With GGA-PBEsol, we obtain for CoPtIr2Si4 [Pm] a volume of 13.6 Å^3/atom.
As measured, unstrained InBi (P4/nmm) has a volume of 29.88 Å³/atom (diffraction). Calculations on InBi [P-6m2] (-2% uniaxial strain along [0001]) with GGA-PBEsol yield a volume of 28.5 Å^3/atom.
Measurements on unstrained Pt (Fm-3m) find a volume of 15.09 Å³/atom (diffraction). With BLYP, we obtain for Pt [Fm-3m] (-3.6% uniaxial strain along [001]) a volume of 16.5 Å^3/atom.
Calculations on Ni₃IrTi₄ [R3̄m, #166] with GGA-PBEsol yield a volume of 13.5 Å^3/atom.
Calculations on CuLaSbS [R3̄m, #166] with r²SCAN yield a volume of 25.4 Å^3/atom.
When SrZrO3 (Pnma) is measured, the volume is 13.79 Å³/atom (diffraction). Calculations on tetragonal perovskite strontium zirconate with rigid-ion Morse (force field) yield a volume of 14.1 Å^3/atom.
Calculations on AlPt₇ [Fm3̄m, #225] with GFN1-xTB (tight binding) yield a volume of 16.3 Å^3/atom.
Calculations on Yb₂O₂S (ytterbium oxysulfide) [P3̄m1, #164] (under 3 GPa pressure) with SevenNet-l3i5 (machine-learned potential) yield a volume of 16.4 Å^3/atom.
As measured, C8H6N2O2S4 (P-1) has a volume of 12.81 Å³/atom (298 K, diffraction). With SevenNet-l3i5+D3(BJ) (machine-learned potential), we obtain for C₈H₆N₂O₂S₄ [P1̄, #2] a volume of 12.4 Å^3/atom.
Calculations on PbSnMgSe3 [I4mm] with r²SCAN yield a volume of 26.5 Å^3/atom.
With r²SCAN, we obtain for TiLiPO [Pmma, #51] a volume of 14.6 Å^3/atom.
In the lab, Ag3VO4 (C2/c) shows a volume of 14.58 Å³/atom (100 K, diffraction). Calculations on Ag₃VO₄ (silver orthovanadate) [I4̄2m, #121] with GGA-PBEsol yield a volume of 14.8 Å^3/atom.
With MACE-MPA-0 (machine-learned potential), we obtain for Fe₃Ta₂Hf [P4/mmm, #123] a volume of 14.6 Å^3/atom.
Calculations on Zn₃HgS₄ [P3m1, #156] (-1% (0001) biaxial strain) with CHGNet 0.3.0 (machine-learned potential) yield a volume of 21.6 Å^3/atom.
With r²SCAN, we obtain for Hg₂Na₂AsP [P4̄m2, #115] a volume of 22.7 Å^3/atom.
As measured, C50H60N4S2 (P-1) at ambient pressure has a volume of 9.71 Å³/atom (293 K, diffraction). With r2SCAN+D3(BJ), we obtain for C50H60N4S2 [P-1] (at 2 GPa) a volume of 8.0 Å^3/atom.
In experiments on C14H14N4O4 (P-1), the volume is 9.93 Å³/atom (298 K, diffraction). Calculations on C₁₄H₁₄N₄O₄ [P1̄, #2] with vdW-DF3-opt2 yield a volume of 9.0 Å^3/atom.
Calculations on Nb5Cr2 [R-3m] with PET-OMat-S (machine-learned potential) yield a volume of 16.4 Å^3/atom.
With SCAN, we obtain for MoSe₂ (molybdenum diselenide) [P4₂/mnm, #136] a volume of 21.3 Å^3/atom.
Calculations on GaIn₃Te₂S₂ [F222, #22] (under 6 GPa pressure) with MACE-MPA-0 (machine-learned potential) yield a volume of 24.2 Å^3/atom.
When unstrained NiTi3S6 (R-3) is measured, the volume is 16.95 Å³/atom (diffraction). With BEEF-vdW, we obtain for NiTi₃S₆ [R3̄, #148] (-0.8% (0001) biaxial strain) a volume of 17.0 Å^3/atom.
Calculations on O (oxygen) [P4₂/mnm, #136] (under 3 GPa pressure) with PBEsol+D3 yield a volume of 13.7 Å^3/atom.
With HSE06, we obtain for Cu₂RbCsH₄ [F4̄3m, #216] a volume of 15.8 Å^3/atom.
When unstrained ZnAl2O4 (Fd-3m) is measured, the volume is 9.44 Å³/atom (diffraction). Calculations on zinc aluminate spinel [Fd3̄m, #227] (ε_[110] = -1%, uniaxial) with HSE06 yield a volume of 9.4 Å^3/atom.
Calculations on MoSi2-type AlAu₂ [I4/mmm, #139] with WC yield a volume of 16.3 Å^3/atom.
With GGA-PBEsol, we obtain for Co₃Fe [P4/mmm, #123] a volume of 10.9 Å^3/atom.
With SevenNet-0 (machine-learned potential), we obtain for InAgNiCu [Pmm2, #25] a volume of 15.3 Å^3/atom.
With GGA-PBEsol, we obtain for Bi₂CuAgBa [P4/nmm, #129] a volume of 26.2 Å^3/atom.
With r²SCAN, we obtain for PtRuNi2Al4 [Amm2] a volume of 12.8 Å^3/atom.
Calculations on Pb₃Cd₃LaCe [P4̄m2, #115] with GGA-PBEsol yield a volume of 26.0 Å^3/atom.
Calculations on BaCuSeF [P4/nmm] with LDA yield a volume of 19.0 Å^3/atom.
With r2SCAN+rVV10+SOC, we obtain for Pb₂Ir₂Mg [Pmmn, #59] a volume of 20.0 Å^3/atom.